crystal & space group & system & measured & method & remark & result \\
\hline
CaH$_{12}$O$_6$I$_2$ & P321 & using the CaH$_{12}$O$_6$Br$_2$ cell parameters & - & DFT-PBEsol & doubtful & hole eff. mass (directional harmonic avg.) 0.753 m0 \\
Ag$_5$MnV & Cm & - & - & DFT-PBEsol & not the ground state & heat of formation 0.30 eV per atom \\
wurtzite ZnO & P6$_3$mc & - & bulk modulus 144.7 GPa (optical interferometry) & revPBE+D3(BJ) & - & bulk elastic modulus 132 GPa \\
Ga$_2$InAs$_3$ & P3m1 & - & - & DFT-r2SCAN & - & mean atomic volume 24.6 Å3/atom \\
PtS$_2$ & P-3m1 & ε = +1.6% along [1-100], all other strain components zero & - & PBE+D3(BJ) & - & mean nearest-neighbour distance 2.396 angstrom; minimum first-shell distance around Pt 2.396 angstrom; maximum first-shell Pt–neighbour separation r$_{max}$ 2.408 angstrom \\
C15 CaAl2 & Fd-3m & - & volume 21.49 Å³/atom (diffraction) & WC & - & mean atomic volume 20.9 Å3/atom \\
Ir$_2$TiHfSi$_4$ & Pm & at p = 6 GPa & - & RPBE & - & D(E) averaged from about 0.2 eV below to about 0.2 eV above E$_F$ 0.529 states/eV per atom \\
Zn$_5$PbS$_3$Se$_3$ & P3m1 & - & - & MACE-MPA-0 (machine-learned potential) & - & heat of formation -0.67 eV per atom \\
AgLi$_3$ & Fm-3m & - & - & DFT (LDA) & without LO-TO splitting & highest-frequency Γ mode without LO–TO splitting 379 cm⁻¹ \\
CaTiO3 & Pm-3m & on the lattice of PbTiO3 & unstrained CaTiO3 (orthorhombic perovskite, Pnma): smallest direct gap 3.5 eV (Gamma-Gamma, approximate) & HSEsol & - & calculated direct band gap 3.723 eV \\
CdMgSSe & P3m1 & - & - & MACE-MPA-0 (machine-learned potential) & - & mean atomic volume 26.7 Å3/atom \\
WTeO$_6$ & P4mm & - & - & PET-OMat-S (machine-learned potential) & doubtful; without LO-TO splitting & highest-frequency Γ mode without LO–TO splitting 960 cm⁻¹ \\
AlSc$_2$InN$_4$ & P-4m2 & - & - & GW (G₀W₀@PBE) & - & calculated direct band gap 2.558 eV \\
In$_3$ScN$_4$ & P3m1 & +1.6% (0001) biaxial strain & - & DFT-PBE & - & mean atomic volume 16.0 Å3/atom \\
MoS$_2$ & - & two-dimensional structure, ε$_{yy}$ = +1.6%, other strain components zero, y in-plane and ⊥ shortest lattice vector & - & DFT-PBE & without LO-TO splitting & highest-frequency Γ mode without LO–TO splitting 455 cm⁻¹ \\
Ga$_3$In$_5$Se$_8$ & P3m1 & shear strain of +3.6% between the [0001] and [1-100] directions & - & DFT-r2SCAN & - & calculated E$_{gap}$ 0.78 eV \\
Ag2BiAsS4 & C2/m & - & - & DFT-PBEsol & - & mean atomic volume 19.7 Å3/atom \\
Ag$_9$Ni & P-6m2 & - & - & DFT-PBEsol & - & mean atomic volume 16.1 Å3/atom \\
AlScLa$_2$O$_6$ & P4/mmm & - & - & SevenNet-l3i5 (machine-learned potential) & without LO-TO splitting & highest-frequency Γ mode without LO–TO splitting 725 cm⁻¹ \\
Ni$_{12}$PdFeMn$_2$ & Pmmm & - & - & DFT-PBEsol & - & mean atomic volume 10.9 Å3/atom \\
rhombohedral GeSe & R3m & - & GeSe (Pnma): smallest direct gap 1.15 eV (single crystal, room-temperature absorption) & GW (G₀W₀@PBE) & doubtful: the step to a band edge, which was taken from another method's bands, may not hold here & calculated direct band gap 0.182 eV \\
spinel FeCr2S4 & Fd-3m & -1.5% biaxial strain in the (001) plane, other dimensions held & - & DFT-PBE & not the ground state; doubtful & D(E) averaged from about 0.4 eV below to about 0.4 eV above E$_F$ 0.675 states/eV per atom; spin polarization P close to the Fermi level -34.61 % \\
ScInCu$_2$O$_4$ & P-3m1 & - & - & DFT-PBE & - & cell length a 3.302 angstrom; unit cell dimension c 11.59 angstrom; mass per unit volume 5.327 g/cc; mean nearest-neighbour distance 1.927 angstrom; minimum first-shell distance around Cu 1.838 angstrom; maximum first-shell Cu–neighbour separation r$_{max}$ 1.857 angstrom \\
Sn3GeSe4 & Imma & - & - & DFT-HSE06 & doubtful: it includes the strain energy of another functional's geometry & E − E(P4/mmm ordering) -65.52 meV per atom \\
GaInNAs & P3m1 & uniaxial [1-100] strain of +2.4% & - & DFT-PBE & - & DOS at E$_F$ 0.353 states/eV per atom \\
Zr$_2$BiKO$_6$ & C2/m & - & - & MACE-MPA-0 (machine-learned potential) & - & G$_{VRH}$ 30.78 GPa; modulus of elasticity (Hill average) 82.63 GPa \\
ScLaO$_3$ & P3m1 & - & - & MACE-MPA-0 (machine-learned potential) & without LO-TO splitting & highest-frequency Γ mode without LO–TO splitting 560 cm⁻¹ \\
Ta$_2$GdRbO$_7$ & P4/mmm & - & - & PBE+U & - & largest on-site spin moment 6.840 Bohr magnetons \\
breithauptite (NiSb) & P6$_3$/mmc & - & - & DFT-PBEsol & - & D(E) averaged from about 0.2 eV below to about 0.2 eV above E$_F$ 0.506 states/eV per atom; mean Fermi velocity ⟨v$_F$⟩ 6.122 10⁵ m/s \\
simple cubic Ge & Pm-3m & - & Ge (diamond, Fd-3m): density 5.32 g/cm³ (298 K) & DFT-PBE & - & mass per unit volume 6.056 g/cc; mean nearest-neighbour distance 2.710 angstrom; cell length a 2.711 angstrom; average of the 3 shortest interatomic distances from the Ge site 2.710 angstrom \\
TaScO$_4$ & Cmmm & +0.8% (001) biaxial strain & - & MACE-MPA-0+D3(BJ) (machine-learned potential) & - & mean atomic volume 12.1 Å3/atom \\
TaSiC$_2$ & P6$_3$mc & - & - & DFT-r2SCAN & - & mean atomic volume 12.3 Å3/atom \\